First-principles data

Task: estimate the PBE result for orthorhombic ZnGeN2 in Pna21.
Answer: electron effective mass 0.19 mₑ

Q: What does optB88-vdW give for ScV2N2Br in P-6m2, hexagonal (ε_[1-100] = +4.5%, uniaxial)?
A: The volume is 13.6 Å³ per atom.

Task: estimate the PBE+U result for CoNi2F6 in P4_2/mnm, tetragonal.
Answer: volume 11.7 Å³ per atom

Q: What does PBEsol+U give for gadolinium oxide in Ia-3, cubic?
A: The magnetic moment is 2.80 μ_B/atom.

Q: What does PET-OMAD-S (machine-learned potential) give for hexagonal cadmium selenide?
A: The Hill shear modulus is 14.21 GPa, the Young's modulus (Voigt–Reuss–Hill average) is 39.01 GPa, the C11 is 70.73 GPa, the C12 is 44.71 GPa, the C13 is 37.24 GPa and the C33 is 82.02 GPa.
In experiments on CdSe (P63mc), the shear modulus is 15.3 GPa, the Young's modulus is 50 GPa, the C11 is 74.6 GPa, the C12 is 46.09 GPa (single crystal, 300 K), the C13 is 38.9 GPa and the C33 is 83.66 GPa (hexagonal, class 6mm).

Q: What does LDA give for ordered Mg0.75Zn0.25O in P4/mmm, tetragonal?
A: The volume is 9.3 Å³ per atom.

Task: estimate the PBEsol result for ordered Sn0.25Ge0.375Si0.375 in Cm, monoclinic.
Answer: shortest Sn–X distance (X in the first shell) 2.541 Å and longest Sn–neighbour distance in the first coordination sphere 2.766 Å

Task: estimate the PBE result for spinel ZnNi2O4 (+3.6% (111) biaxial strain, out-of-plane dimension fixed).
Answer: magnetic moment 0.29 μ_B/atom

Q: What does r²SCAN give for KNaVO3 in C2/c, monoclinic?
A: The magnetic moment is 0.17 μ_B/atom.

Task: estimate the optB88-vdW result for WRuIrCo in Pmmm, orthorhombic (ε_[100] = +0.75%, uniaxial).
Answer: calculated energy band gap 0.00 eV

Task: estimate the r²SCAN result for a 2D slab of ordered W0.5Mo0.5S2 (both in-plane lattice constants changed by -0.5%).
Answer: calculated E_g (direct) 1.877 eV

Q: What does MACE-MPA-0 (machine-learned potential) give for PdRuCo8 in P2/m, monoclinic (biaxial ε_∥ = -3%, (010) plane)?
A: The volume is 11.4 Å³ per atom.

Task: estimate the r²SCAN result for Ir7Pt in Cmmm, orthorhombic (biaxial ε_∥ = +2.4%, (010) plane).
Answer: cell parameter a 5.592 Å, lattice parameter b 7.574 Å, cell parameter along the c axis 5.596 Å, ρ 21.59 g/cm^3, mean nearest-neighbour distance 2.732 Å and shortest Pt–X distance (X in the first shell) 2.750 Å

Task: estimate the PBE result for La4VAl15 in R-3m, rhombohedral.
Answer: formation enthalpy -0.21 eV/atom

Q: What does PBE give for V4Ni4Si7 in I4/mmm, tetragonal?
A: The cell parameter a is 12.33 Å and the cell parameter along the c axis is 4.846 Å.

Task: estimate the LAK result for Mo3Ru3Ge2Si in P-6, hexagonal.
Answer: DOS near E_F (about ±0.2 eV) 0.989 states/eV per atom

Q: What does PET-OMat-S (machine-learned potential) give for zinc metasilicate ilmenite?
A: The Hill shear modulus is 59.68 GPa, the Young's modulus (Voigt–Reuss–Hill average) is 161.3 GPa, the C11 is 399.7 GPa, the C12 is 146.5 GPa, the C13 is 79.81 GPa and the C33 is 270.6 GPa.

Task: estimate the MACE-MPA-0+D3(BJ) (machine-learned potential) result for ordered In0.75Ga0.25Se in P3m1, trigonal (ε_[1-100] = -0.5%, uniaxial).
Answer: volume 28.9 Å³ per atom

Q: What does BKS (force field) give for beta-tridymite silica (biaxial ε_∥ = +1.6%, (10-10) plane)?
A: The ΔE vs. the undeformed cell is 6.628 meV/atom and the direction-averaged in-plane stress σ_ip (positive for tension) is 3.909 GPa.

Task: estimate the vdW-DF-cx result for Ga3NSe3 in P-62m, hexagonal (external pressure of 1.5 GPa) (remark: doubtful).
Answer: electron effective mass 0.46 mₑ

Q: What does r²SCAN give for ordered Sn0.3Ge0.4Si0.3 in Cm, monoclinic (-3% (001) biaxial strain, out-of-plane dimension fixed)?
A: The DOS near E_F (about ±0.2 eV) is 0.067 states/eV per atom, the ΔE vs. the undeformed cell is 24.67 meV/atom and the direction-averaged in-plane stress σ_ip (positive for tension) is -5.411 GPa.

Q: What does PET-OMAD-S+D3(BJ) (machine-learned potential) give for HfSi7C8 in Pm, monoclinic?
A: The bulk modulus B_0 is 205 GPa.

Task: estimate the r²SCAN result for ordered Ga0.75Al0.25As in Amm2, orthorhombic (external pressure of 8 GPa).
Answer: calculated E_g (direct) 1.663 eV
Experiment gives Ga0.75Al0.25As (alloy, F-43m) a band gap of 1.81 eV (film, 300 K, direct, reflectivity).

Q: What does PBEsol give for Cu2Co3Ni3 in P4mm, tetragonal?
A: The magnetic moment is 0.81 μ_B/atom.

Task: estimate the RPBE result for scandium niobate in P-4m2, tetragonal (remark: doubtful: it includes the strain energy of another functional's geometry).
Answer: formation enthalpy -2.89 eV/atom

Task: estimate the PBEsol result for TaAs2 in I4/mmm.
Answer: lowest zone-center optical phonon frequency (negative if imaginary) 165.2 1/cm

Task: estimate the PET-OMat-S (machine-learned potential) result for Ca3CrReSe7 in I4mm.
Answer: volume 25.5 Å³ per atom

Task: estimate the EAM (force field) result for Fe2CoNi in R3m.
Answer: lowest zone-center optical phonon frequency (negative if imaginary) 78.41 1/cm

Task: estimate the SevenNet-0 (machine-learned potential) result for BaCaTi2O6 in Fm-3m, cubic.
Answer: formation enthalpy -3.11 eV/atom

Q: What does optB88-vdW give for Pd2IrPtGe4 in Pm?
A: The DOS near E_F (about ±0.2 eV) is 0.324 states/eV per atom.

Q: What does PBEsol give for ordered Mg0.25Zn0.75O in P3m1, trigonal (biaxial ε_∥ = -1.2%, (0001) plane) (remark: doubtful: the differences between the cells may be largely numerical noise or rounding)?
A: The electron effective mass is 0.21 mₑ.

Task: estimate the r2SCAN+rVV10 result for HgSn2ZnO4 in Imm2, orthorhombic (external pressure of 3 GPa) (remark: doubtful: the gap is so narrow that the bands may be crossed or inverted).
Answer: calculated energy band gap 0.06 eV